r²SCAN run on barium strontium calcium sulfide Ba2SrCaS4 [P-1, No. 2] finished: mean electron mass = 0.45 electron masses
r²SCAN run on beryllium gold fluoride BeAu2F4 [I-42m, No. 121] finished: density = 7.890 g/cm³, mean distance to the nearest neighbour = 1.809 Å, lattice constant a = 6.060 Å, lattice constant c = 5.489 Å, mean distance from the Au site to its 4 nearest neighbours = 2.442 Å
HSE06 run on Ba5As2OTe [P4/mmm] finished: volume = 36.1 Å³ per atom
vdW-DF-C09 run on ordered ZrS1.5Se0.5 [Cm, No. 8] (remark: doubtful) finished: energy of formation = -1.54 eV per atom
HSE06 run on intermetallic Ti5Au [C2/m, No. 12] finished: calculated band gap = 0.00 eV
PET-MAD-S 1.6+D3(BJ) (machine-learned potential) run on C22I14 [C2/m, No. 12] finished: volume = 23.9 Å³ per atom
PET-OMat-S (machine-learned potential) run on intermetallic Ni3Cu2Zn3 [Immm, No. 71] (remark: without LO-TO splitting) finished: top optical phonon = 261 cm⁻¹
HSE06 run on cesium bismuth selenide CsBiSe2 [R3m, No. 160] finished: bulk modulus = 33 GPa
HSE06+BSE run on CB4Cl6O [R3m, No. 160], under 2 GPa pressure (remark: doubtful: the result may have an error that comes from the set-up or the analysis) finished: energy of the lowest bright exciton = 3.516 eV
r²SCAN run on CaZnAsH [R-3m, No. 166] finished: lattice constant a = 4.121 Å, lattice constant c = 29.12 Å, density = 4.221 g/cm³, mean distance to the nearest neighbour = 2.160 Å
WC run on RhAgCu2 [Pmm2] finished: density of states within about 0.2 eV of the Fermi level = 0.706 states/eV per atom
M06-SX run on tin cadmium zinc selenide SnCdZnSe3 [Imm2, No. 44] finished: calculated smallest direct gap = 1.446 eV
HSE06 run on RbMgSb [P4/nmm] finished: calculated smallest direct gap = 1.693 eV, shear modulus (Hill average) = 14.24 GPa, Young's modulus (Hill average) = 35.05 GPa, elastic constant C11 = 52.81 GPa, elastic constant C12 = 7.81 GPa, elastic constant C13 = 12.47 GPa
LDA run on ordered Cs0.5Rb0.5O [Aem2, No. 39], C2 site ordering, fraction of unlike pairs = 50% finished: volume = 21.7 Å³ per atom
PBEsol run on Sc3Cu4 [I4/mmm], -1.6% biaxial strain in the (001) plane finished: volume = 15.8 Å³ per atom
HSE06 run on molybdenum trioxide-II, uniaxially strained by -3% along [100] finished: calculated smallest direct gap = 3.478 eV [lab value: MoO3 (orthorhombic alpha-MoO3, Pnma): smallest direct gap 3.2 eV (nanostructure, diffuse reflectance spectroscopy)]
r²SCAN run on V2WSiGe5 [P1], -3.6% uniaxial strain along [010] finished: lattice constant a = 4.754 Å, lattice constant b = 4.600 Å, lattice constant c = 6.590 Å, density = 8.906 g/cm³, mean distance to the nearest neighbour = 2.544 Å, shortest distance from V to its first shell of neighbours = 2.539 Å
PBEsol run on RuCuAl3 [I4mm] finished: density of states within about 0.2 eV of the Fermi level = 0.263 states/eV per atom
r²SCAN run on intermetallic TaTi3Al8 [Cm, No. 8] finished: density of states within about 0.4 eV of the Fermi level = 0.397 states/eV per atom
HSE06 run on strontium magnesium hydride Sr2MgH6 [P-3m1, No. 164], uniaxially strained by +2% along [11-20], zero transverse strain finished: mean distance to the nearest neighbour = 2.087 Å, shortest distance from H to its first shell of neighbours = 1.942 Å, longest distance from H to its first shell of neighbours = 1.963 Å
v2-sregTM run on ordered Cd0.75Hg0.25S [Amm2, No. 38], under biaxial strain of +1.5% in the (010) plane finished: median energy of the optical transitions = 5.065 eV
MS1 run on CaH2Te2 [P-3m1] finished: mean electron mass = 0.53 electron masses
HSEsol+SOC run on titanium nickel germanide TiNiGe4 [F222, No. 22] finished: calculated band gap = 0.00 eV
r²SCAN run on intermetallic Ti2TaNi [P4/mmm, No. 123] finished: density of states within about 0.2 eV of the Fermi level = 0.802 states/eV per atom, mean Fermi velocity = 2.708 10⁵ m/s
PET-MAD-S 1.6 (machine-learned potential) run on sodium thallium indium bromide Na2TlInBr4 [P-1, No. 2] finished: shear modulus (Hill average) = 8.17 GPa, Young's modulus (Hill average) = 21.59 GPa, highest zone-centre vibration of the computed cell = 156.1 cm⁻¹, energy relative to the P2/m order with 46% unlike pairs = 21.17 meV/atom, Poisson's ratio (Hill average) = 0.322, longitudinal speed of sound in a polycrystal = 2.644 km/s
PBEsol run on intermetallic Rh4CuNiAl6 [C2/m, No. 12] finished: energy of formation = -0.85 eV per atom
HSEsol run on intermetallic Au2InBi [P4/mmm, No. 123] finished: lowest optical phonon at the zone centre (negative if imaginary) = 21.84 cm⁻¹
PBEsol run on Ag15P4S16Cl3 [I-43d], -1.5% biaxial strain in the (110) plane (remark: doubtful: the cells may differ in a second way, such as a distortion that only some of them made, so their differences needn't come from the stated change) finished: calculated band gap = 1.19 eV
r2SCAN+rVV10 run on intermetallic Cu2CoAl4 [P4/mmm, No. 123] finished: energy of formation = -0.27 eV per atom
PET-MAD-S 1.6 (machine-learned potential) run on magnesium cadmium selenide Mg3Cd4Se7 [R3m, No. 160] finished: lowest optical phonon at the zone centre (negative if imaginary) = 20.94 cm⁻¹
TASK run on Mg3MnO4 [Pmmm] finished: net moment = 0.00 μB per atom
HSE06 run on C2As2Te3 [Pnma, No. 62] finished: calculated band gap = 0.53 eV